Within r2SCAN, the (1 1 0) facet of ordered AlP0.5As0.5 (#31) (d_slab = 6.8 Å) is found to have an ionization potential of 5.82 eV.
Within PBEsol+U, TiVZrHfO8 (#35) (remark: doubtful: it includes the strain energy of another functional's geometry) is found to have a mixing enthalpy with respect to Cmm2 HfZr2TiO8 and Cmm2 HfV2TiO8 of 15.02 meV atom⁻¹.
yttrium niobate (#4) was studied in MACE-MPA-0 (machine-learned potential), where its atomic volume equals 12.5 Å³/atom. Experiment gives YNbO4 (C2/c) a volume of 12.36 Å³/atom (diffraction).
The (1 0 1) facet of Co2SrAs2 (#139) (d_slab = 7.4 Å) was studied in LDA, where its net spin moment equals 0.00 Bohr magnetons per atom.
Within r2SCAN, neutral Si on the Ge site (3-fold site) in ordered Sn0.25Si1.25Ge0.5C (#156) (supercell size: 48 atoms, reference: pure elements) is found to have a formation energy E_f of -0.27 eV.
A 2D sheet of ordered W0.5Mo0.5Te2 (#31) (layer count 2) was studied in LDA, where its work function φ equals 4.65 eV.
Within PBE, a neutral I vacancy in BiSI (Pnma) (24-atom cell, from the pure elements) is found to have a formation energy E_f of 1.84 eV.
Within PBE+D3(BJ), a Nb dopant on a W site (site 2 of 4) in ordered WSe1.25Te0.75 (#156) (substitution level 1/12) (remark: doubtful: the moment doesn't fit the electron count, so bands are partly filled on this k-mesh) is found to have a net spin magnetisation per cell of 0.500 μ_B and a maximum site-projected spin moment of 0.085 μ_B.